Calculated properties

PET-OMAD-S (machine-learned potential) predicts that B4Sb3P (#215) has a Voigt–Reuss–Hill shear modulus of 72.30 GPa, an E_VRH of 179.4 GPa, a highest phonon frequency at q = 0 for the cell used in the calculation of 661.7 1/cm, a mixing energy relative to BP and BSb in the F-43m structure of 77.08 meV per atom, a Voigt-Reuss-Hill Poisson ratio ν_VRH of 0.240 and a hardness (Vickers, empirical estimate) of 10.92 GPa.

Measurements on Pb (Fm-3m) at ambient pressure find a Young's modulus of 16 GPa, a C12 of 39.2 GPa (single crystal, 293 K, ultrasonic) and a C44 of 14.4 GPa (single crystal, 293 K, adiabatic, vibrating rod resonance). Measurements on Pb (fcc, Fm-3m) at ambient pressure find a shear modulus of 5.59 GPa, a C11 of 49.5 GPa (single crystal, 298 K) and a Poisson's ratio of 0.44. PET-OMAD-S (machine-learned potential) gives Pb (metallic lead) (#225) (at p = 1 GPa) a Voigt–Reuss–Hill shear modulus of 9.00 GPa, an E_VRH of 25.27 GPa, a single-crystal elastic constant C11 of 49.81 GPa, a single-crystal elastic constant C12 of 40.91 GPa, a single-crystal elastic constant C44 of 14.38 GPa and a Voigt-Reuss-Hill Poisson ratio ν_VRH of 0.404.

Measurements on PbS (Fm-3m) find a shear modulus of 31.9 GPa (galena, 298 K, isotropic average), a Young's modulus of 83.3 GPa (galena, isotropic mean value for mineral), a C11 of 127 GPa (rock salt, 300 K), a C12 of 29.8 GPa (galena, single crystal, 298 K), a C44 of 24.8 GPa (galena, single crystal, 298 K) and a Poisson's ratio of 0.276 (isotropic average of measured elastic constants). PBE gives galena (lead(II) sulfide) (#225) a Voigt–Reuss–Hill shear modulus of 29.71 GPa, an E_VRH of 75.02 GPa, a single-crystal elastic constant C11 of 122.8 GPa, a single-crystal elastic constant C12 of 17.50 GPa, a single-crystal elastic constant C44 of 19.86 GPa and a Voigt-Reuss-Hill Poisson ratio ν_VRH of 0.262.

When PbSe (Fm-3m) is measured, the shear modulus is 25.9 GPa (clausthalite), the Young's modulus is 64.8 GPa, the C11 is 123.7 GPa (rock salt, 298 K), the C12 is 19 GPa (cubic) and the C44 is 15.53 GPa (cubic, single crystal, 298 K). PBEsol gives rock-salt lead(II) selenide a Voigt–Reuss–Hill shear modulus of 30.40 GPa, an E_VRH of 76.78 GPa, a single-crystal elastic constant C11 of 138.7 GPa, a single-crystal elastic constant C12 of 11.56 GPa, a single-crystal elastic constant C44 of 17.63 GPa and a highest phonon frequency at q = 0 for the cell used in the calculation of 88.98 1/cm.

Measurements on SrO (Fm-3m) find a shear modulus of 58.72 GPa (rock salt, single crystal, 300 K, Hill average from single-crystal constants, ultrasonic pulse), a Young's modulus of 143 GPa (cubic, 293 K, polycrystal average from single-crystal data), a C11 of 160.1 GPa (rock salt, single crystal), a C12 of 45 GPa (NaCl type, single crystal, 298 K), a C44 of 59 GPa (rock salt, single crystal) and a Poisson's ratio of 0.235 (isotropic average of measured elastic constants). SevenNet-l3i5+D3(BJ) (machine-learned potential) predicts that B1 strontia has a Voigt–Reuss–Hill shear modulus of 57.48 GPa, an E_VRH of 141.1 GPa, a single-crystal elastic constant C11 of 178.7 GPa, a single-crystal elastic constant C12 of 40.04 GPa, a single-crystal elastic constant C44 of 50.69 GPa and a Voigt-Reuss-Hill Poisson ratio ν_VRH of 0.227.

PBEsol predicts that chalcopyrite lithium gallium telluride (#122) has a Voigt–Reuss–Hill shear modulus of 12.41 GPa, an E_VRH of 32.64 GPa, a single-crystal elastic constant C11 of 40.72 GPa, a single-crystal elastic constant C12 of 20.12 GPa and a single-crystal elastic constant C13 of 25.90 GPa.

Experiment gives RbF (Fm-3m) a shear modulus of 12.7 GPa (single crystal, Voigt-Reuss-Hill average of single-crystal constants), a Young's modulus of 33.35 GPa (NaCl structure, polycrystal, 298 K, Voigt-Reuss-Hill average of single-crystal constants, from single-crystal elastic constants), a C11 of 55.09 GPa (NaCl type, single crystal, 300 K), a C12 of 12.55 GPa (NaCl structure, single crystal, adiabatic, extrapolated to 0 K) and a C44 of 9.25 GPa (300 K). PBE predicts that rock-salt rubidium fluoride has a Voigt–Reuss–Hill shear modulus of 13.16 GPa, an E_VRH of 33.52 GPa, a single-crystal elastic constant C11 of 48.84 GPa, a single-crystal elastic constant C12 of 12.61 GPa and a single-crystal elastic constant C44 of 10.60 GPa.

PBEsol predicts that Cu2InAlO4 (#166) has a Voigt–Reuss–Hill shear modulus of 48.57 GPa, an E_VRH of 131.7 GPa, a single-crystal elastic constant C11 of 199.3 GPa, a single-crystal elastic constant C12 of 86.79 GPa and a single-crystal elastic constant C13 of 111.7 GPa.

In the lab, CdTe (F-43m) shows a shear modulus of 14.2 GPa. In the lab, CdTe (cubic, F-43m) shows a Young's modulus of 36.52 GPa. In the lab, CdTe (zincblende, F-43m) shows a Poisson's ratio of 0.41 and a longitudinal speed of sound of 3.4 km/s (300 K). PBE predicts that wurtzite cadmium telluride (#186) has a Voigt–Reuss–Hill shear modulus of 13.41 GPa, an E_VRH of 35.73 GPa, an energy relative to zinc blende of 4.38 meV per atom, a Voigt-Reuss-Hill Poisson ratio ν_VRH of 0.332 and a longitudinal acoustic velocity (polycrystalline average) of 3.103 km s⁻¹.

PBEsol predicts that MgS (magnesium sulphide) (#216) has a Voigt–Reuss–Hill shear modulus of 18.20 GPa, an E_VRH of 49.42 GPa, a single-crystal elastic constant C11 of 70.76 GPa, a single-crystal elastic constant C12 of 51.51 GPa and a single-crystal elastic constant C44 of 27.85 GPa.

PET-OMAD-S (machine-learned potential) predicts that Heusler ScPd2Sn (Fm-3m) has a Voigt–Reuss–Hill shear modulus of 37.07 GPa, an E_VRH of 101.4 GPa, a single-crystal elastic constant C11 of 147.9 GPa, a single-crystal elastic constant C12 of 118.0 GPa, a single-crystal elastic constant C44 of 66.92 GPa and a Voigt-Reuss-Hill Poisson ratio ν_VRH of 0.368.

PET-OMAD-S (machine-learned potential) gives Mg8SnGe3 (Pm-3m) a Voigt–Reuss–Hill shear modulus of 31.61 GPa, an E_VRH of 77.55 GPa, a highest phonon frequency at q = 0 for the cell used in the calculation of 307.2 1/cm, a mixing energy relative to Mg2Ge and Mg2Sn in the Fm-3m structure of 11.73 meV per atom, a Voigt-Reuss-Hill Poisson ratio ν_VRH of 0.227 and a longitudinal acoustic velocity (polycrystalline average) of 5.227 km s⁻¹.